r2SCAN predicts that ordered Cd0.4Zn0.6S0.6Se0.4 (R3m) (-3% [0001] uniaxial strain) has a volume of 22.8 Å³/atom.
PW91 predicts that a sheet of PbSe (with the lattice vectors of SnSe) (remark: doubtful: a control may not isolate what it is meant to, or may not be quite as described) has an electron affinity of 3.24 eV.
GFN1-xTB (tight binding) gives a sheet of Nb2MoWS8 (-0.5% biaxial strain in its plane) a density of states within about 0.2 eV of the Fermi level of 0.733 states/eV per atom, an energy relative to the unstrained cell of 0.382 meV/atom and a mean in-plane stress, positive in tension of -0.497 N/m.
SCAN predicts that a sheet of ordered CdS0.5Se0.5 has a calculated band gap of 0.53 eV.
PBEsol gives a sheet of MgO an ionization potential of 5.02 eV.
LDA predicts that InB5N6 (P-62m) (remark: doubtful: it includes the strain energy of another functional's geometry) has a formation energy of -0.97 eV/atom.
WC predicts that Ga2AlPAs2 (C2) (remark: doubtful: it includes the strain energy of another functional's geometry) has a formation energy of -0.40 eV/atom.
PBE0@PBE predicts that a sheet of Sb2Ge3O9 (in-plane uniaxial ε = +1%, ⊥ shortest lattice translation) has an electron affinity of 1.43 eV.
PBE gives CuInCl4 (R-3m) (remark: doubtful) a hole mass (harmonic mean over directions) of 3.287 m_e.
HSE06@PBE predicts that a sheet of Sb2Te3 (uniaxial strain of -1.6% parallel to the shortest primitive vector) has an ionization potential of 5.14 eV.
HSE06@PBE predicts that Sn3SiO8 (Immm) (+2.25% biaxial strain in the (001) plane, other dimensions held) has a calculated smallest direct gap of 2.719 eV.
PET-OMat-S (machine-learned potential) gives GaAlAs2 (P3m1) a shear modulus (Hill average) of 39.22 GPa, a Young's modulus (Hill average) of 97.47 GPa and an energy relative to the Pmc21 structure of -0.56 meV/atom.
PBE+D3(BJ) gives β-InSe (-0.8% (0001) biaxial strain) a lattice constant a of 4.001 Å, a lattice constant c of 16.86 Å, a density of 5.508 g/cm³, a mean distance to the nearest neighbour of 2.654 Å, a shortest distance from Se to its first shell of neighbours of 2.654 Å and a longest distance from Se to its first shell of neighbours of 2.654 Å. As measured, unstrained InSe (hexagonal, P63/mmc) has a density of 5.55 g/cm³. As measured, unstrained InSe (β, P63/mmc) has a = 4, c = 16.62 Å (exfoliated flakes, X-ray diffraction).
SevenNet-0 (machine-learned potential) predicts that Ni2SiGe (Pmc21) (remark: without LO-TO splitting) has a highest zone-center phonon of 336 cm-1.
LDA predicts that NaSbF6 (Fm-3m) (remark: doubtful) has a hole mass (harmonic mean over directions) of 4.275 m_e.
PBE predicts that orthorhombic tridymite (SiO2) (C222_1) (-1.5% [010] uniaxial strain) has a lattice constant a of 5.049 Å, a lattice constant b of 8.789 Å, a lattice constant c of 8.432 Å, a density of 2.133 g/cm³, a mean distance to the nearest neighbour of 1.620 Å and a shortest distance from Si to its first shell of neighbours of 1.615 Å. Experimentally, SiO2 (C2221) has a = 5.034, b = 8.755, c = 8.212 Å (diffraction, on the paper's own axes). Experimentally, unstrained SiO2 (α-tridymite, C2221) has a density of 2.26 g/cm³ (natural mineral).